[DFT (r2SCAN)] Li2BeH4 [Pnma, no. 62]: net magnetic moment μ = 0.0 μB/atom
[DFT (PBE)] NiRh2O4 [Fd-3m]: theoretical density = 6.99 g/cm^3, signed distance to the hull of all other phases (positive above) = 98 meV/atom, E_coh per atom = 4.75 eV per atom, N(EF) = 0.62 per eV per atom
[DFT (r2SCAN)] YRh3In2 [P-3m1, no. 164], no spin: computed energy band gap = 0.0 eV
[DFT (r2SCAN)] Ba2TaMoO6 [P4_2/mmc, no. 131]: computed energy band gap = 0.0 eV
[DFT (PBE)] Na2Mn3F8 [R-3m, no. 166]: largest atomic magnetic moment = 4.19 Bohr magnetons, μ_0M_s = 0.00 T, energy advantage of parallel spin alignment over the best alternative arrangement = -9 meV per magnetic atom
[DFT (r2SCAN)] YbB2C2 [P4/mbm, no. 127]: formation energy = -0.5 eV per atom
[r2SCAN+rVV10] Cs2RbAu(N3)2 [C2/m, no. 12]: theoretical density = 4.69 g/cm^3, E_coh per atom = 3.74 eV per atom
[DFT (r2SCAN)] Cs2NaLaAs2 [P3m1, no. 156]: mean atomic volume = 43 Å³ per atom
[DFT (r2SCAN)] ordered Rb0.5Na0.5TaO3 [Fm-3m, no. 225]: formation energy = -2.8 eV per atom
[r2SCAN+rVV10] Bi2Ge7Te10 [R3m, no. 160]: bulk modulus B = 36 GPa, G-modulus = 26 GPa, modulus of elasticity in tension = 63 GPa
[DFT (r2SCAN)] RbKSi2 [C2/c], no spin: theoretical density = 2.26 g/cm^3, E_coh per atom = 2.86 eV per atom
[r2SCAN+rVV10] Tl2PdI4 [P21/c]: net magnetic moment μ = 0.0 μB/atom
[hybrid DFT (HSE06)] Li4Ba3As4 [Immm]: net magnetic moment μ = 0.0 μB/atom
[DFT (r2SCAN)] Cs3MgH5 [I4/mcm]: net magnetic moment μ = 0.0 μB/atom
[DFT (r2SCAN)] LaPd2B2C [I4/mmm, no. 139]: theoretical density = 7.93 g/cm^3, signed distance to the hull of all other phases (positive above) = 29 meV/atom, E_coh per atom = 5.93 eV per atom, N(EF) = 0.32 per eV per atom
[r2SCAN+rVV10] TlCl2 [I4/mcm]: formation energy = -1.0 eV per atom
[DFT (r2SCAN)] Na5Au4O8F [C2/m, no. 12]: theoretical density = 7.35 g/cm^3, signed distance to the hull of all other phases (positive above) = 8 meV/atom, E_coh per atom = 3.49 eV per atom
[DFT (r2SCAN)] Sr2FeSbO6 [I4/m, no. 87]: formation energy = -2.4 eV per atom
[r2SCAN+U] Cs3NiF6 [C2/m, no. 12]: theoretical density = 4.68 g/cm^3, signed distance to the hull of all other phases (positive above) = 9 meV/atom
[DFT (PBEsol)] NaLi2Cl3 [P21/c]: theoretical density = 1.80 g/cm^3
[DFT (r2SCAN)] MgZr2SiSb2 [P-4m2, no. 115]: mean atomic volume = 22 Å³ per atom
[DFT (r2SCAN)] CaV2F6 [Fddd]: largest atomic magnetic moment = 2.22 Bohr magnetons, μ_0M_s = 0.00 T, energy advantage of parallel spin alignment over the best alternative arrangement = -114 meV per magnetic atom
[DFT (r2SCAN)] NaRa2OsO6 [R-3m, no. 166]: largest atomic magnetic moment = 0.47 Bohr magnetons, μ_0M_s = 0.08 T, magnitude of the spin polarization at the Fermi level = 100 %, energy advantage of parallel spin alignment over the best alternative arrangement = 21 meV per magnetic atom
[r2SCAN+U] Li2MoO2F [Cmc2_1, no. 36]: mean atomic volume = 10 Å³ per atom
[r2SCAN+rVV10 with independent particles and HSE06's gap, at long wavelengths] ordered Hf0.5Zr0.5Br2 [P-6m2, no. 187], gap: HSE06, wavelength: 589, thickness: 500: zero-frequency IPA refractive index n(0) = 2.97, IPA birefringence Δn(0) in the static limit = 0.860
[DFT (r2SCAN)] Yb3YMg3Al [R-3m, no. 166]: G-modulus = 29 GPa, modulus of elasticity in tension = 70 GPa
[DFT (r2SCAN)] LaYPd6 [P4/mmm, no. 123]: net magnetic moment μ = 0.0 μB/atom
[DFT (PBE)] Gd2S3 [Pnma, no. 62]: mean atomic volume = 22 Å³ per atom; vs experimental value: volume = 22.06 Å³/atom (293 K, diffraction)
[r2SCAN+rVV10] Li2PdTe2 [P-3m1, no. 164]: largest atomic magnetic moment = 0.72 Bohr magnetons, μ_0M_s = 0.00 T, energy advantage of parallel spin alignment over the best alternative arrangement = -81 meV per magnetic atom
[r2SCAN+rVV10] Cs2Be2PtSe4 [C2/m, no. 12], no spin: theoretical density = 5.83 g/cm^3, E_coh per atom = 3.95 eV per atom
[DFT (PBEsol)] Cu2TeS3 [Cm], compare: mixture: V0 (PBEsol) = 18.86 Å³ per atom, E_f (PBEsol) = -0.118 eV per atom
[hybrid DFT (HSE06)] cubic CsSnBr3 [Pm-3m, no. 221]: computed energy band gap = 0.7 eV